Simulation summary

Crystal & Space group & Case & experiment & Functional & Remark & Result \\
\hline
PbZn₂PSb & P4mm & pressure: 1 GPa & - & DFT (PBE) & - & cell volume per atom 25.4 Å³ per atom \\
hexagonal close-packed Ni & - & - & Ni (Fm-3m): shear modulus = 77 GPa, longitudinal speed of sound = 5.79 km/s (polycrystal); Ni (fcc, Fm-3m): Young's modulus = 199.5 GPa, Poisson's ratio = 0.3 (298 K), transverse speed of sound = 3.08 km/s & PET-OMat-S (machine-learned potential) & - & polycrystalline shear modulus in the Voigt-Reuss-Hill approximation 77.28 GPa; Hill-averaged Young's modulus 205.8 GPa; structural energy difference ΔE relative to the fcc phase 27.40 meV per atom; VRH Poisson's ratio 0.332; speed of sound (longitudinal, polycrystalline) 5.832 km/s; aggregate shear-wave velocity V_S 2.928 km/s \\
chromium aluminum niobium telluride (Cr₂AlNbTe₆) & R3 & - & - & DFT (PBE) & doubtful: it includes the strain energy of another functional's geometry & ΔE_f -0.24 eV/atom \\
potassium lanthanum lutetium telluride (K₂LaLuTe₄) & C2/m & - & - & DFT (PBEsol) & - & B_0 29 GPa \\
YMnGe & Pnma & - & - & DFT (PBE) & - & theoretical E_g sampled on the k-grid (possibly larger than the full-zone gap, set to 0 when less than 0.1 eV) 0.00 eV \\
ruthenium tungsten oxide (RuWO₅) & I4mm & in the unit cell of SnWO₅ & - & HSE06 hybrid DFT & - & net magnetic moment μ 0.57 Bohr magnetons per atom \\
potassium scandium hafnium oxide (KScHf₂O₆) & P4/mmm & - & - & DFT (PBEsol) & - & theoretical energy band gap 1.84 eV \\
indium gallium aluminum phosphide (In₄GaAlP₆) & Cm & - & - & DFT (PBEsol) & doubtful & relative permittivity ε_r (electronic contribution, averaged over directions) 10.65 \\
Fe5CuSe6 & R-3 & +1.5% biaxial strain in the (0001) plane, other dimensions held & - & DFT (PBE) & - & near-Fermi-level density of states (DOS, window half-width ≈ 0.4 eV) 0.995 states/eV per atom; spin polarisation of the electronic states near the Fermi level -37.58 %; max. atomic spin moment m_s 2.558 μ_B; strain energy per atom 3.459 meV per atom; average in-plane stress (tensile positive) 2.170 GPa \\
Au₂In intermetallic & P6₃/mmc & - & - & optB88-vdW & doubtful: it includes the strain energy of another functional's geometry & ΔE_f -0.05 eV/atom \\
alpha-SnS & Pnma & - & volume = 24.31 Å³/atom (diffraction) & DFT-LDA & - & cell volume per atom 23.1 Å³ per atom \\
potassium copper vanadium sulfide (KCu₃VS₄) & P4̄3m & - & - & DFT (PBEsol) & - & near-Fermi-level density of states (DOS, window half-width ≈ 0.2 eV) 0.465 states/eV per atom; spin polarisation of the electronic states near the Fermi level 99.94 %; max. atomic spin moment m_s 0.786 μ_B \\
Sn4S5Se3 & Cm & - & - & PET-OMat-S (machine-learned potential) & - & polycrystalline shear modulus in the Voigt-Reuss-Hill approximation 24.28 GPa; Hill-averaged Young's modulus 59.00 GPa; VRH Poisson's ratio 0.215; speed of sound (longitudinal, polycrystalline) 3.766 km/s; aggregate shear-wave velocity V_S 2.269 km/s; Debye temperature from elastic constants 253.5 K \\
Rb2SnI6 & Fm-3m & -1.2% biaxial strain in the (001) plane & - & DFT (PBE) & - & density 4.208 g/cm^3; mean nearest-neighbour distance 3.179 Å; shortest I–neighbor distance in the first coordination shell 2.897 Å; d_max from I to its first coordination shell 2.911 Å; relative change in the (001) interplanar spacing 1.395 % \\
thallium gallium sulfide (TlGaS₂) & - & freestanding sheet & - & DFT (PBEsol) & without LO-TO splitting & maximum zone-center phonon frequency (no LO-TO splitting) 321 1/cm \\
yttrium aluminum gallium nitride (YAlGa₂N₄) & Pm & - & - & PET-OMat-S+D3(BJ) (machine-learned potential) & - & lowest ω_opt(Γ) (< 0 if imaginary) 111.8 1/cm \\
aluminum nitride (AlN) & - & -3% uniaxial strain parallel to [112̄0] & unstrained AlN (2H, P63mc): band gap = 6.2 eV (300 K) & HSE06@PBE & - & theoretical min. direct gap 5.556 eV \\
TaNb₂WRu₂ intermetallic & P4mm & - & - & TPSS & doubtful: it includes the strain energy of another functional's geometry & ΔE_f -0.22 eV/atom \\
PbSiP₂ & R3m & - & - & rev-vdW-DF2 & - & ΔE_f 0.07 eV/atom \\
HfTi₂ intermetallic & C2/m & - & - & DFT (PBE) & - & theoretical energy band gap 0.00 eV \\
AuPdNi₂ intermetallic & I4̄m2 & - & - & DFT (PBEsol) & doubtful & density 13.25 g/cm^3 \\
lithium bismuth chromium oxide (LiBiCr₄O₈) & I4̄m2 & +2.4% uniaxial strain parallel to [100] & - & DFT (PBEsol) & doubtful & directionally averaged hole effective mass (harmonic mean) 1.809 m_0 \\
Sn₂Ge₃Si₃ & Cm & -1% uniaxial strain parallel to [100] & - & DFT (PBEsol) & - & strain energy per atom 1.030 meV per atom; uniaxial stress (tension positive) -1.286 GPa \\
indium niobium carbide (InNbC₂) & P6₃mc & - & - & DFT (PBEsol) & - & conduction-band effective mass 0.48 m_0 \\
tetragonal perovskite SrHfO₃ & - & - & - & RPBE & - & cell volume per atom 14.3 Å³ per atom \\
chromium iridium silicide (CrIr₃Si₄) & R3 & - & - & PET-OMat-S (machine-learned potential) & - & polycrystalline shear modulus in the Voigt-Reuss-Hill approximation 47.27 GPa; Hill-averaged Young's modulus 126.8 GPa; elastic stiffness coefficient c11 239.8 GPa; elastic stiffness coefficient c12 98.35 GPa; elastic stiffness coefficient c13 66.04 GPa; elastic stiffness coefficient c33 253.0 GPa \\
Ni4GeSi3 & Pm & +0.75% shear strain between [100] and [001] & - & PET-OMat-S (machine-learned potential) & - & strain energy per atom 0.272 meV per atom; shear stress σ_s 0.910 GPa \\
mercury magnesium telluride (HgMg₇Te₈) & Pm & - & - & HSE06@PBE & - & theoretical energy band gap 2.13 eV \\
Y₅Si₃Ge & P6₃/mcm & - & - & PET-MAD-S 1.6 (machine-learned potential) & - & polycrystalline shear modulus in the Voigt-Reuss-Hill approximation 42.09 GPa; Hill-averaged Young's modulus 103.3 GPa; elastic stiffness coefficient c11 136.4 GPa; elastic stiffness coefficient c12 49.67 GPa; elastic stiffness coefficient c13 30.29 GPa; elastic stiffness coefficient c33 91.08 GPa \\
ZrTiN₂Cl₂ & Pmm2 & - & - & PBE+D3(BJ) & doubtful & conduction-band effective mass 0.48 m_0 \\
MnFe₂Al intermetallic & R3̄m & -1% equibiaxial strain in (112̄0) & - & DFT-LDA & - & unit-cell parameter a 3.901 Å; unit-cell edge length c 9.479 Å; density 7.659 g/cm^3; mean nearest-neighbour distance 2.368 Å; shortest Fe–neighbor distance in the first coordination shell 2.366 Å; d_max from Fe to its first coordination shell 2.406 Å \\
cobalt nickel silicide (CoNiSi₄) & C2/m & +3% uniaxial strain parallel to [001] & - & GFN1-xTB (tight binding) & - & strain energy per atom 2.164 meV per atom; uniaxial stress (tension positive) 1.534 GPa \\